Calculated properties

formula  symmetry  system  method  remark  result  experiment
cubic double perovskite ScPb2TaO6  -  -  HSEsol  doubtful: the step to a band edge, which was taken from another method's bands, may not hold here  calculated band gap 4.01 eV  -
Ag2CO3  P21/m  +1.2% shear strain between [100] and [010]  PBE+D3  doubtful  hole mass (harmonic mean over directions) 1.144 m_e  -
Li2NbVF6  R3  -  DFT-PBEsol  doubtful  volume 10.2 Å³ per atom  -
LiCdAuSn  F-43m, cubic  -  DFT-r2SCAN  -  density 9.408 g/cm³; mean distance to the nearest neighbour 2.922 Å; lattice constant a 6.747 Å; mean distance from the Cd site to its 8 nearest neighbours 2.922 Å  -
WTaFe2  Fm-3m, cubic  -  DFT-PBEsol  -  formation energy 0.00 eV per atom  -
InAl3B2N6  Cm  -  DFT (LDA)  -  calculated smallest direct gap 1.095 eV  -
W2MoO9  Cmmm  -2.25% biaxial strain in the (001) plane  DFT-r2SCAN  doubtful  hole mass (harmonic mean over directions) 1.804 m_e; energy relative to the unstrained cell 24.44 meV/atom  -
titanium nitride  P63/mmc, hexagonal  ε_[11-20] = +1%, uniaxial  MEAM (force field)  -  volume 9.8 Å³ per atom  unstrained TiN (Fm-3m): volume = 9.51 Å³/atom (diffraction)
InGa2AlSe6  R3, rhombohedral  -  DFT (LDA)  -  volume 21.5 Å³ per atom  -
Na4BaS2Cl2  P4/mmm, tetragonal  -  PET-MAD-S 1.6 (machine-learned potential)  -  shear modulus (Hill average) 8.99 GPa; Young's modulus (Hill average) 23.86 GPa; elastic constant C11 38.19 GPa; elastic constant C12 16.56 GPa; elastic constant C13 15.17 GPa; elastic constant C33 36.51 GPa  -
bismuth telluroiodide  P21/c, monoclinic  at the lattice parameters of AuTeI  PBE+D4  -  calculated band gap 0.26 eV  unstrained BiTeI (P3m1): optical gap = 0.45 eV (295 K, indirect edge, includes energy of participating phonon, absorption edge)
Ge2SbScTe5  P3m1, trigonal  at the lattice parameters of Ge2SbGaTe5  DFT (LDA)  -  calculated band gap 0.34 eV  -
CrTiN2  P63/mmc, hexagonal  -  DFT-PBEsol  -  net magnetic moment 0.48 μB per atom  -
VW3S8  Imm2, orthorhombic  -  PBE+D3(BJ)  -  formation energy -0.95 eV per atom  -
Ag5CuBi2  Pm, monoclinic  -  DFT-PBEsol  -  density 11.08 g/cm³; mean distance to the nearest neighbour 2.823 Å; lattice constant a 5.468 Å; lattice constant b 4.671 Å; lattice constant c 6.008 Å; β of the conventional cell 94.78 °  -
TiNbC  P3m1  -1% biaxial strain in the (0001) plane  DFT-r2SCAN  -  density of states within about 0.2 eV of the Fermi level 0.928 states/eV per atom; mean Fermi velocity 2.705 10⁵ m/s  -